Computed values

Compound & Space group & Case & Theory & Remark & Calculated band gap [eV] & experiment \\
\hline
ordered In0.4Ga0.6N & I-4m2 & - & HSE06 & - & 1.57 & In0.4Ga0.6N (alloy, P63mc): band gap = 2.05 eV (film, optical transmission) \\
SrTa2SO5 & Cm & - & HSE06 & - & 4.58 & - \\
ordered Cd0.5Mg0.5Te & P4/mmm & - & HSE06 & - & 0.00 & - \\
VCr2 & Fd-3m & - & HSE06 & - & 0.00 & - \\
ScAlN2 & P4/mmm & -2.4% biaxial strain in the (001) plane & PBEsol & - & 0.46 & - \\
Hg2Pb2SSeTe2 & Cmm2 & - & HSE06 & - & 0.53 & - \\
Zr2CoSi2 & C2/m & - & AM05 & - & 0.00 & - \\
SO3 & P2_1/c & +3% (010) biaxial strain & PBE0-1/3 & - & 9.26 & - \\
ErSeF & P4/nmm & cell parameters taken from ErSF & HSE06 & - & 0.00 & - \\
SiH3Br & Cmc2_1 & under an applied pressure of 3 GPa & GW (G0W0 from PBE) & - & 6.68 & - \\
Sn2TiS3Se3 & P3m1 & - & OFR2 & - & 0.41 & - \\
NbZrCN & R3m & cell parameters taken from VZrCN & HSE06 & - & 0.00 & - \\
Mn3Mo & Immm & -2.4% (001) biaxial strain & PBEsol & - & 0.00 & - \\
TiNi5 & Cmmm & -3% uniaxial strain along [001], other dimensions held & r2SCAN+rVV10 & - & 0.00 & - \\
Hf3N4 & Fd-3m & - & HSE06 & - & 1.93 & Hf3N4 (cubic Th3P4 type, I-43d): band gap = 1.8 eV (nearly direct; spectroscopy combined with theory, soft X-ray spectroscopy) \\
Be3ZnS3Se & P3m1 & - & PBEsol & - & 2.88 & - \\
delafossite YCuO2 & R-3m & +2% (11-20) biaxial strain & r2SCAN+SOC & - & 2.81 & unstrained YCuO2 (phase not stated): optical gap = 3.5 eV \\
ordered Zn0.25Hg0.75Se & I-42m & - & r2SCANh+SOC & doubtful: the k-mesh, or the interpolation on it, may be too coarse & 0.25 & - \\
B2Al4Sb5As & P3m1 & - & r2SCAN+D3(BJ) & doubtful: the gap is so narrow that the bands may be crossed or inverted & 0.07 & - \\
CdHg2SSe2 & Cmc2_1 & - & r2SCANh & - & 0.63 & - \\
Cs2ZnGeTe4 & I-42m & cell parameters taken from Cs2ZnSnTe4 & evGW0@PBEsol & - & 1.99 & - \\
Sr2Co2GaGe & P4mm & - & PBEsol & - & 0.00 & - \\
NbPtCu4 & F-43m & +1.6% (110) biaxial strain & PBEsol & - & 0.00 & - \\
CaGe2O5 & P-1 & -1% biaxial strain in the (100) plane & HSE06 & - & 4.78 & - \\
Mg6ZnO7 & I4/mmm & +1.6% (110) biaxial strain & TASK & - & 4.46 & - \\
D019 Fe3Ga & - & +0.8% uniaxial deformation along [0001] & PBEsol+DMFT & - & 0.00 & - \\
TiNbSe & P4/nmm & - & r2SCAN+SOC & - & 0.00 & - \\
AgCuAl2O4 & P-6m2 & -1% (0001) biaxial strain & r²SCAN & doubtful: two programs disagree under PBEsol & 1.31 & - \\
SrRuHgH6 & R3m & - & HSE06 & - & 3.25 & - \\
Cs3At2IBr3Cl3 & Cm & - & PBEsol & - & 1.82 & - \\
KRhF6 & R-3 & - & MS0 & - & 0.52 & - \\
ordered Hf0.5Ti0.5O2 & C2/m & - & HISS & - & 5.13 & Hf0.5Ti0.5O2 (orthorhombic, Pbcn): optical gap = 3.42 eV (film, annealed, indirect allowed transition, XPS Hf:Ti 0.38:0.62, optical absorption) \\